* CuSn4 (space group Ccce), (110) surface, 5.6 Å film: DFT (PBE) work function 4.26 eV
* InBAsP(100) slab (space group #31), 5.5 Å film: DFT (PBEsol) calculated band gap 0.37 eV
* Ni$_{3}$Fe, (111)-oriented film, about 8 Å thick, with Pt for the outermost Ni: revPBE (remark: doubtful) spin polarisation near the Fermi level -50.01 %
* HfZrTi$_{2}$O$_{8}$ (space group #21): DFT (PBE) mean electronic relative permittivity 5.488, long-wavelength refractive index (mean over directions) 2.343
* Si$_{2}$CGe(11$\bar{2}$0) slab (space group #156), 7.0 Å film: optB88-vdW electron affinity 4.42 eV
* TiSn2Se6 (space group C2/m), sheet, 1 layer: PBE+D3(BJ) mean distance to the nearest neighbour 2.634 Å, height between the outermost atoms 3.247 Å, lattice constant a 3.682 Å, lattice constant b 19.71 Å
* MoP (space group #187): DFT (PBEsol) volume 14.2 Å³ per atom [measured: volume 14.35 Å³/atom (diffraction)]
* M'-YTaO4 (space group P2/c): SevenNet-l3i5+D3(BJ) (machine-learned potential) formation energy -3.31 eV per atom [measured: formation enthalpy -2067 kJ/mol (M' monoclinic, powder, 298 K, oxide melt solution calorimetry with literature oxide enthalpies)]
* MgZn2Te3 (space group Imm2), Bi substituting for Zn, 1 in 10: DFT (PBEsol) substitution energy 2.06 eV
* Hg$_{6}$MgZnS$_{6}$Se$_{2}$ (space group #8): DFT-LDA volume 24.5 Å³ per atom
* Cu$_{2}$InGaO$_{4}$(10$\bar{1}$0) slab (space group #164), 5.4 Å film: revPBE+D3(BJ) (remark: doubtful: it includes the strain energy of another functional's geometry) surface energy 1.16 J/m²
* Mg3Sn (space group Cmmm): DFT (PBE) volume 23.3 Å³ per atom